DFT results

formula  space group  case  theory  calculated energy gap [eV]  lab value
ordered KMg0.5Cd0.5As  No. 115  -  GGA-PBEsol  0.5  -
ordered Ge0.5Si2.5C  No. 25  +1.2% axial strain in the [100] direction  GGA-PBEsol  0.0  -
hcp V  P63/mmc  -  PBEsol+DMFT  0.0  V (Im-3m): band gap = 0 eV (a metal, no gap)
Lu3ScC2F4  No. 8  -  LC-ωPBE  6.5  -
B7NAs6  I-4m2  on the lattice of B7NP6  HSE06  0.6  -
Ta2WTi2C5  No. 156  -  HSE06  0.0  -
HfZrZnIn  No. 99  with the lattice vectors of HfTiZnIn  LDA  0.0  -
KMgPCl6  No. 149  (10-10) biaxial strain, ε∥ = +3.6%, ε⊥ = 0  HSE06  4.2  -